Q: What does r2SCAN give for ordered Mg0.5Cd0.25Hg0.25Te in I-4 (+1.5% (001) biaxial strain)?
A: The V/N is 35 Å³/atom.

Task: estimate the MS1 result for CrPt6Sn in P4/mmm.
Answer: E_form -0.4 eV atom⁻¹

Task: estimate the r2SCAN result for V5Se2S2 in C2/m ((001) biaxial strain, ε_∥ = +3.6%, ε_⊥ = 0).
Answer: mean nearest-neighbour distance 2.450 Å, minimum distance from S to its nearest neighbors 2.393 Å and distance from S to its farthest first-shell neighbor 2.532 Å

Q: What does PBEsol give for CoPdCu4Zn6 in I4/mmm?
A: The softest optical mode frequency at q = 0 (negative if unstable) is 72.92 1/cm.

Q: What does rev-vdW-DF2 give for Mo3TiTe8 in C2/m (keeping the Zr3TiTe8 lattice)?
A: The magnetic moment is 0.1 μB/atom.

Q: What does HSEsol give for Cs2MnF4 in I4/mmm?
A: The K_0 is 38 GPa.

Q: What does r2SCAN give for Hf2CAs in P63/mmc (keeping the Hf2CSb lattice)?
A: The mean nearest-neighbour distance is 2.493 Å and the mean distance between the arsenic site and the 6 closest atoms is 2.914 Å.

Task: estimate the r2SCAN result for HfZr2C2 in P3m1.
Answer: DOS within ~0.2 eV of E_F 0.229 states/eV per atom

Q: What does WC give for In3Ga5As8 in R3m?
A: The theoretical band-gap energy is 0.0 eV.

Q: What does HSE06 give for Hf3WCo2Ge3 in Amm2?
A: The DOS within ~0.2 eV of E_F is 0.311 states/eV per atom.

Task: estimate the vdW-DF-C09 result for LaNa2BiS4 in P-1 (uniaxial [001] strain of -3%).
Answer: theoretical band-gap energy 2.4 eV

Q: What does HSE06 give for AlGa5N5As in P3m1 (under 12 GPa)?
A: The DOS within ~0.4 eV of E_F is 0.070 states/eV per atom.

Task: estimate the r2SCAN result for RuAs4 in C2221.
Answer: directionally averaged hole effective mass (harmonic mean) 0.489 m_e

Q: What does PET-OMat-S+D3(BJ) (machine-learned potential) give for C14H14N4O6 in P-1?
A: The V/N is 9 Å³/atom.
Experiment gives it a volume of 9.58 Å³/atom (150 K, diffraction).

Task: estimate the mBEEF result for CaLi in Pm-3m.
Answer: E_form 0.0 eV atom⁻¹

Task: estimate the PBEsol result for BaAl2V2O8 in P-3 (keeping the BaAl2Zr2O8 lattice).
Answer: maximum spin magnetic moment on a single atom 0.926 μB

Q: What does HSE06 give for AuTaS3 in Cmcm (remark: doubtful)?
A: The theoretical E_g^dir is 0.650 eV.

Task: estimate the r2SCAN result for HBr phase III in Cmc21.
Answer: theoretical band-gap energy 5.1 eV

Task: estimate the DD-RSH-CAM result for C4Cl3CoO4Ge in R3.
Answer: theoretical band-gap energy 7.3 eV

Q: What does rigid-ion Morse (force field) give for SiO2 in P6322 (-1.6% uniaxial strain along [0001]) (remark: doubtful)?
A: The V/N is 17 Å³/atom.
In the lab, unstrained SiO2 (P3221) shows a volume of 12.56 Å³/atom (diffraction).

Q: What does PBEsol give for VSi7C8 in P3m1?
A: The magnetic moment is 0.0 μB/atom.

Task: estimate the HSE06 result for ordered Hf0.75Ti0.25O2 in Cmmm.
Answer: electron effective mass m* 1.48 m_e

Task: estimate the HSE06+BSE result for CsTaF6 in R-3m.
Answer: binding energy of the lowest zero-momentum exciton 4.280 eV, E_opt (first bright exciton) 4.813 eV, strong-absorption edge at α = 10 × 10⁴ cm⁻¹ 6.445 eV, power reflection coefficient at 589 nm 4.221 % and 589 nm refractive index 1.517

Q: What does PBEsol give for ordered Cd0.8Hg0.2S0.6Te0.4 in Cm?
A: The V/N is 28 Å³/atom.

Q: What does rev-vdW-DF2 give for PtSe5SF2 in P1 (keeping the NiSe5SF2 lattice)?
A: The electron effective mass m* is 0.66 m_e.

Q: What does r2SCAN+rVV10 give for SnAs in C2/m?
A: The V/N is 28 Å³/atom.

Q: What does r2SCAN give for MgCd3SeTe3 in R3m?
A: The directionally averaged hole effective mass (harmonic mean) is 0.275 m_e, the Hill-averaged shear modulus G_H is 14.61 GPa, the Hill-averaged Young's modulus is 39.25 GPa, the c11 is 65.49 GPa and the c12 is 32.00 GPa.

Q: What does PET-OMat-S (machine-learned potential) give for BaTeWO6 in P3?
A: The Hill-averaged shear modulus G_H is 24.57 GPa, the Hill-averaged Young's modulus is 63.46 GPa, the c11 is 114.5 GPa, the c12 is 63.58 GPa, the c13 is 27.10 GPa and the c33 is 50.76 GPa.

Q: What does rev-vdW-DF2 give for AuS2Cl in C2221 (uniaxial [100] strain of -1%)?
A: The strong-absorption edge at α = 10 × 10⁴ cm⁻¹ is 1.303 eV, the power reflection coefficient at 589 nm is 48.75 %, the 589 nm refractive index is 2.755, the extinction coefficient κ (λ = 589 nm) is 2.721, the 193 nm refractive index is 2.037 and the extinction coefficient κ (λ = 193 nm) is 1.351.

Task: estimate the BEEF-vdW result for C3H6NSb in C2/c.
Answer: V/N 14 Å³/atom
When it is measured, the volume is 12.48 Å³/atom (173 K, diffraction).

Q: What does r2SCAN give for CaBAsO5 in P3121?
A: The V/N is 12 Å³/atom.

Task: estimate the SCAN+rVV10 result for CaMgPd2Si2 in P-3m1 (uniaxial [11-20] strain of -0.5%).
Answer: DOS within ~0.2 eV of E_F 0.376 states/eV per atom